zincblende GaP (+1% biaxial strain parallel to (001)) was studied in PBEsol on HSE06 bands with spin–orbit coupling, where its isotropically averaged electron mobility μe at 300 K equals 453.4 cm² V⁻¹ s⁻¹, its average electron mobility μe parallel to the strain plane at 300 K equals 609.1 cm² V⁻¹ s⁻¹, its cross-plane electron mobility (normal to the strained plane, 300 K) equals 141.9 cm² V⁻¹ s⁻¹, its μp at 300 K (isotropic average) equals 379.9 cm² V⁻¹ s⁻¹, its mean mobility of holes parallel to the strained plane at 300 K equals 338.6 cm² V⁻¹ s⁻¹ and its hole mobility μh normal to the plane of strain at 300 K equals 462.6 cm² V⁻¹ s⁻¹. Experiment gives unstrained GaP (F-43m) an electron mobility of 0.019 m²/(V s) (293 K). Experiment gives unstrained GaP (zincblende, F-43m) a hole mobility of 150 cm²/(V s) (300 K).
TiTaNbC3 [I4mm, No. 107] was studied in r2SCAN meta-GGA, where its volume per atom equals 10.9 Å³ per atom.
Within DFT (PBEsol), Li2PdO2 [Immm, No. 71] is found to have an electron effective mass m* of 0.84 m_0.
Within DFT-LDA, Al3PAs2 [P3m1, No. 156] (+1% biaxial strain parallel to (10-10)) is found to have a harmonic average of the effective mass of holes over crystal directions of 0.267 m_0.
Within DFT (PBEsol), HfMoN2 [P-6m2, No. 187] (at the lattice parameters of HfNbN2) (remark: without LO-TO splitting) is found to have a highest Γ-point phonon frequency of 524 1/cm.
Within DFT-LDA, defect chalcopyrite ZnGa2S4 is found to have a volume per atom of 19.8 Å³ per atom.
Within DFT (PBEsol), K2MgZnF6 [Fm-3m] (remark: doubtful) is found to have a harmonic average of the effective mass of holes over crystal directions of 4.517 m_0.
Within SevenNet-0 (machine-learned potential), hcp Cd [P63/mmc] (at 3 GPa) is found to have a volume per atom of 21.5 Å³ per atom. When Cd (P63/mmc) at ambient pressure is measured, the volume is 21.59 Å³/atom (diffraction).